Q: What does HSE06 hybrid DFT give for the (101) surface of CoCuSn4 (P4/mmm) (3.6 Å film)?
A: The calculated band gap is 0.00 eV.

Q: What does r2SCAN meta-GGA give for the (100) surface of Cd5SeTe4 (I-4m2) (9.1 Å film)?
A: The calculated band gap is 1.72 eV.
Experiment gives bulk Cd5SeTe4 (alloy, F-43m) a band gap of 1.43 eV (photoluminescence).

Task: estimate the r2SCAN meta-GGA result for neutral interstitial H (H(i)) in AlMg3B8 (P6/mmm) (48-atom cell).
Answer: density of states within about 0.4 eV of the Fermi level 0.153 states/eV per atom

Q: What does r2SCAN meta-GGA give for AgCu3Pt8 (P-4m2) (remark: doubtful: it includes the strain energy of another functional's geometry)?
A: The energy of mixing from Pt2Ag and Pt2Cu in the Fd-3m structure is -0.034 meV/atom.

Q: What does EAM (force field) give for Ni5Pt2Fe3 (P2/m)?
A: The shear modulus (Hill average) is 42.23 GPa, the Young's modulus (Hill average) is 116.6 GPa, the Poisson's ratio (Hill average) is 0.381, the longitudinal speed of sound in a polycrystal is 4.226 km/s, the transverse speed of sound in a polycrystal is 1.853 km/s and the elastic Debye temperature is 276.0 K.

Q: What does r2SCAN+D3(BJ)-ATM give for a Zn4SSe3(11-20) slab (P3m1) (9.8 Å film)?
A: The surface energy is 0.50 J/m2.

Task: estimate the DFT (PBEsol) result for a Zn2BeTe3(11-20) slab (P3m1) (8.4 Å film).
Answer: electron affinity 3.36 eV

Q: What does PET-OMAD-S+D3(BJ) (machine-learned potential) give for HgTe (C2)?
A: The volume is 27.7 Å³/atom.
Experimentally, HgTe (F-43m) has a volume of 33.85 Å³/atom (diffraction).

Task: estimate the DFT (PBEsol) result for Ga2SeTe2 (Cc).
Answer: lowest optical phonon at the zone centre (negative if imaginary) 36.52 cm⁻¹

Q: What does HSE06 hybrid DFT give for Ca-site Sc (ScCa) in CaO (1 in 16) (remark: doubtful)?
A: The net spin moment of the cell is 0.250 μB and the largest spin moment on one atom is 0.103 μB.

Task: estimate the MS-PBEl result for Sn2CdPbSe4 (C2/m).
Answer: volume 27.1 Å³/atom

Q: What does PBEsol+D3(BJ) give for a Ga2In3AsSb4(010) slab (Cm) (8.9 Å film)?
A: The electron affinity is 3.78 eV.

Q: What does DFT-LDA give for SnInTe (R-3m) (remark: doubtful: the gap is so narrow that the bands may be inverted)?
A: The hole mass (harmonic mean over directions) is 0.794 m_e.

Q: What does HSE06 hybrid DFT give for Li3CuCl4 (R3m)?
A: The volume is 20.4 Å³/atom.

Q: What does DFT (PBEsol) give for a GeSi5(10-11) slab (R32) (11.1 Å film, hydrogen-capped)?
A: The surface energy relative to the bulk and H2 molecules is 0.298 J/m².

Q: What does PET-MAD-S 1.6 (machine-learned potential) give for Ge (I4/mmm)?
A: The volume is 24.4 Å³/atom.
Measurements on Ge (Fd-3m) find a volume of 22.64 Å³/atom (298 K, diffraction).

Task: estimate the DFT (PBEsol) result for AuRhMn2Sb2 (P-4m2).
Answer: net moment 1.34 μB/atom

Q: What does HSE06 hybrid DFT give for O-site N (NO) in UCs2O2Cl4 (C2/m) (12.5% N) (remark: doubtful)?
A: The calculated widest gap near the Fermi level is 2.094 eV.

Task: estimate the PET-MAD-S 1.6+D3(BJ) (machine-learned potential) result for a sheet of SnPtS2Se2 (Cm) (2 layers).
Answer: cleavage energy 0.36 J/m2

Task: estimate the DFT (PBEsol) result for a Bi2AcLi3(11-20) slab (P-3m1) (9.5 Å film).
Answer: surface energy 0.68 J/m2

Task: estimate the r2SCAN meta-GGA result for Al3Ag7 (P1).
Answer: density of states within about 0.4 eV of the Fermi level 0.249 states/eV per atom

Task: estimate the r2SCAN meta-GGA result for MoWSi3C5 (R3m).
Answer: lattice constant a 3.098 Å and lattice constant c 41.02 Å

Task: estimate the MACE-MPA-0 (machine-learned potential) result for ZnAs4 (P2_1/c).
Answer: shear modulus (Hill average) 21.07 GPa, Young's modulus (Hill average) 55.40 GPa, highest zone-centre vibration of the computed cell 235.3 cm⁻¹, Poisson's ratio (Hill average) 0.315, longitudinal speed of sound in a polycrystal 3.792 km/s and transverse speed of sound in a polycrystal 1.971 km/s

Task: estimate the r2SCAN meta-GGA result for the (100) surface of In4GaP2As3 (C2) (14.0 Å film).
Answer: electron affinity 3.57 eV

Q: What does HSE06 hybrid DFT give for the (11-20) surface of Cs3RbNa2As2 (P3m1) (10.8 Å film)?
A: The calculated band gap is 0.56 eV.

Q: What does HSE06 hybrid DFT give for Cu2Rh3Y (P6/mmm)?
A: The density of states within about 0.4 eV of the Fermi level is 0.647 states/eV per atom.

Task: estimate the DFT (PBEsol) result for Os2SrO6 (P-31m).
Answer: energy of formation -1.53 eV/atom

Q: What does r2SCAN meta-GGA give for the (0001) surface of Ag3In (P63/mmc) (9.5 Å film)?
A: The calculated band gap is 0.00 eV.

Task: estimate the DFT (PBEsol) result for InCu3O2 (Cmce).
Answer: energy of formation -0.42 eV/atom

Task: estimate the r2SCAN-L result for WTa2Si2 (P4/mbm).
Answer: density of states within about 0.2 eV of the Fermi level 0.512 states/eV per atom

Task: estimate the DFT (PBEsol) result for a neutral As vacancy (site 1 of 3) in Ga8As3Sb5 (P1) (32-atom cell, from the pure elements).
Answer: defect formation energy 2.52 eV

Task: estimate the r2SCAN+D3(BJ) result for a Ga3InN2As2(010) slab (Cm) (7.2 Å film).
Answer: calculated smallest direct gap 0.671 eV